PdAuSn6 (space group R-3) | PBEsol (remark: without LO-TO splitting) | highest zone-center phonon frequency: 187 cm-1
Ag$_2$CO$_3$ (space group P2$_1$/m, #11), under uniaxial strain of -0.75% in the [100] direction | r2SCAN | energy relative to the unstrained cell: 0.157 meV/atom | uniaxial stress, positive in tension: -0.293 GPa
La$_2$PtGa$_{10}$ (space group I4/mmm, #139) | MACE-MPA-0 (machine-learned potential) | volume: 20.2 Å³/atom
CuMoO$_4$ (space group Cmcm, #63), under uniaxial strain of +0.8% in the [100] direction | HSE03 | calculated band gap: 3.17 eV
YAuSTe (space group R-3m, #166) | r²SCAN+rVV10 (remark: doubtful: the gap is so narrow that the bands may be crossed or inverted) | calculated band gap: 0.11 eV
Ru$_2$RhNi$_2$Ga$_5$ (space group R-3m, #166), under uniaxial strain of +1% in the [0001] direction | PBEsol | calculated band gap: 0.00 eV
ordered In$_{0.2}$Al$_{0.8}$As$_{0.8}$Sb$_{0.2}$ (space group I-4m2, #119), biaxially strained by +2.4% in the (001) plane | LAK | hole mass (harmonic mean over directions): 0.245 m_e
Rb$_2$LiCdF$_6$ (space group Fm-3m, #225) | OFR2 (remark: doubtful: it includes the strain energy of another functional's geometry) | formation energy: -2.36 eV/atom
Al$_4$B$_3$As$_7$ (space group Imm2, #44) | WC | calculated smallest direct gap: 0.790 eV
Au$_7$Pt (space group I4/mmm, #139) | EAM (force field) | bulk modulus: 169 GPa
C$_6$H$_{10}$N$_2$O$_4$ (space group Ibam, #72), 6 GPa | rVV10 | hole mass (harmonic mean over directions): 5.197 m_e
InFeIr$_2$ (space group Fm-3m, #225) | r2SCAN | density of states within about 0.4 eV of the Fermi level: 0.673 states/eV per atom | spin polarisation near the Fermi level: -52.09 % | largest spin moment on one atom: 3.388 μB
Sc4Sb2GeP (space group P-3m1) | HSE06 | volume: 22.5 Å³/atom
UAs2 (space group Pnma), +3.6% biaxial strain in the (100) plane, other dimensions held | PBEsol | density of states within about 0.4 eV of the Fermi level: 1.993 states/eV per atom | spin polarisation near the Fermi level: 84.15 % | largest spin moment on one atom: 1.812 μB | energy relative to the unstrained cell: 34.76 meV/atom | mean in-plane stress, positive in tension: 6.796 GPa; vs experiment: unstrained UAs2 (P4/nmm): ordered moment 1.61 μB (for U)
DyAgCu$_4$ (space group F-43m, #216) | PBEsol | lattice constant a: 7.030 Å | density: 10.03 g/cm³ | mean distance to the nearest neighbour: 2.617 Å | shortest distance from Ag to its first shell of neighbours: 2.913 Å | longest distance from Ag to its first shell of neighbours: 3.044 Å; vs experiment: a = 7.112 Å (AuBe5 type, powder, X-ray diffraction)
CsBH$_2$F$_2$ (space group P1, #1) | PBEsol | volume: 17.1 Å³/atom
FeIr$_4$In$_3$ (space group P4/mmm, #123) | PBEsol (remark: doubtful) | magnetocrystalline anisotropy (positive for an easy axis): 0.405 meV/atom | magnetocrystalline anisotropy per volume (positive for an easy axis): 4.125 MJ/m³
Pb6SSeTe4 (space group Cm) | GFN1-xTB (tight binding) (remark: without LO-TO splitting) | highest zone-center phonon frequency: 238 cm-1
TlMgBiI$_6$ (space group P312, #149) | optB88-vdW | shear modulus (Hill average): 5.09 GPa | Young's modulus (Hill average): 14.19 GPa | elastic constant C11: 33.63 GPa | elastic constant C12: 21.96 GPa | elastic constant C13: 16.65 GPa
orthorhombic CsPbBr$_3$ (space group Pnma, #62) | PBEsol | volume: 36.7 Å³/atom; vs experiment: volume 39.66 Å³/atom (293 K, diffraction)
monoclinic Ba$_2$BiTaO$_6$, under uniaxial strain of +1.5% in the [001] direction | HSE06 | lattice constant a: 10.47 Å | lattice constant b: 5.997 Å | lattice constant c: 6.184 Å | density: 8.019 g/cm³ | mean distance to the nearest neighbour: 2.173 Å | shortest distance from Ta to its first shell of neighbours: 1.992 Å
InGaN2 (space group Pmc21) | LDA | volume: 13.1 Å³/atom
UGa (space group Cmmm, #65), initial space group Cmcm | r2SCAN (remark: doubtful) | net magnetic moment: 0.96 μB/atom
O (space group I4/mmm, #139), pressure: 4 GPa, input space group: Fmmm | r²SCAN+rVV10 (remark: doubtful: the cell's symmetry or starting geometry may have kept it from a lower structure) | volume: 9.3 Å³/atom